Computed values

## AlGaN2 (P4/nmm), P = 10 GPa
PBEsol on HSE06 bands + SOC results
electron mobility at 300 K (mean over directions): 583.2 cm²/(V s)
electron mobility at 300 K (in the basal plane): 624.6 cm²/(V s)
electron mobility at 300 K (along c): 500.3 cm²/(V s)
hole mobility at 300 K (mean over directions): 156.3 cm²/(V s)
hole mobility at 300 K (in the basal plane): 144.1 cm²/(V s)
hole mobility at 300 K (along c): 180.5 cm²/(V s)
measured: Al0.5Ga0.5N (alloy, P63mc): electron mobility = 74 cm²/(V s) (film, 4.4e+18 carriers per cm³, n-type, Si-In co-doped), electron mobility = 33.6 cm²/(V s) (film, doped, 1.4e+18 carriers per cm³, 295 K, Hall mobility, van der Pauw Hall effect); Al0.5Ga0.5N (alloy, wurtzite, P63mc): hole mobility = 2.7 cm²/(V s) (film, 2.2e+17 carriers per cm³, p-type, Mg-doped, on AlN/sapphire template)

## AlGaPAs (R3m), ε_[0001] = -3%, uniaxial
PBEsol on HSE06 bands + SOC results
electron mobility at 300 K (mean over directions): 1474 cm²/(V s)
electron mobility at 300 K (along the stress): 712.1 cm²/(V s)
electron mobility at 300 K (across the stress, on average): 1856 cm²/(V s)
hole mobility at 300 K (mean over directions): 392.7 cm²/(V s)
hole mobility at 300 K (along the stress): 820.2 cm²/(V s)
hole mobility at 300 K (across the stress, on average): 179.0 cm²/(V s)

## ScGaN2 (R-3m), +0.8% uniaxial strain along [11-20]
PBEsol on HSE06 bands + SOC results
remark: doubtful: the k-mesh, or the interpolation on it, may be too coarse
electron mobility at 300 K (mean over directions): 247.9 cm²/(V s)
electron mobility at 300 K (along the stress): 234.4 cm²/(V s)
electron mobility at 300 K (across the stress, on average): 254.6 cm²/(V s)
hole mobility at 300 K (mean over directions): 103.7 cm²/(V s)
hole mobility at 300 K (along the stress): 43.48 cm²/(V s)
hole mobility at 300 K (across the stress, on average): 133.9 cm²/(V s)

## ZrSiC2 (P63mc)
PBEsol on HSE06 bands + SOC results
electron mobility at 300 K (mean over directions): 408.9 cm²/(V s)
electron mobility at 300 K (in the basal plane): 612.8 cm²/(V s)
electron mobility at 300 K (along c): 1.181 cm²/(V s)
hole mobility at 300 K (mean over directions): 217.6 cm²/(V s)
hole mobility at 300 K (in the basal plane): 320.7 cm²/(V s)
hole mobility at 300 K (along c): 11.31 cm²/(V s)

## MgCdZnS3 (P3m1)
PBEsol on HSE06 bands + SOC results
electron mobility at 300 K (mean over directions): 300.2 cm²/(V s)
electron mobility at 300 K (in the basal plane): 302.6 cm²/(V s)
electron mobility at 300 K (along c): 295.4 cm²/(V s)
electron mobility at 300 K (in the strained plane, on average): 302.6 cm²/(V s)
electron mobility at 300 K (normal to the strained plane): 295.4 cm²/(V s)
hole mobility at 300 K (mean over directions): 15.60 cm²/(V s)

## wurtzite CdS (P63mc), +1.5% uniaxial strain along [1-100]
PBEsol on HSE06 bands + SOC results
electron mobility at 300 K (mean over directions): 382.9 cm²/(V s)
electron mobility at 300 K (along the stress): 396.4 cm²/(V s)
electron mobility at 300 K (across the stress, on average): 376.2 cm²/(V s)
hole mobility at 300 K (mean over directions): 28.70 cm²/(V s)
hole mobility at 300 K (along the stress): 20.27 cm²/(V s)
hole mobility at 300 K (across the stress, on average): 32.91 cm²/(V s)
measured: unstrained CdS (P63mc): electron mobility = 250 cm²/(V s) (295 K); unstrained CdS (wurtzite, P63mc): hole mobility = 50 cm²/(V s) (300 K)

## Li3NaTe2 (P-4m2)
PBEsol on HSE06 bands + SOC results
electron mobility at 300 K (mean over directions): 61.43 cm²/(V s)
electron mobility at 300 K (in the basal plane): 63.92 cm²/(V s)
electron mobility at 300 K (along c): 56.45 cm²/(V s)

## Hf3N4 (C2/m)
PBEsol on HSE06 bands + SOC results
electron mobility at 300 K (mean over directions): 101.9 cm²/(V s)
hole mobility at 300 K (mean over directions): 72.73 cm²/(V s)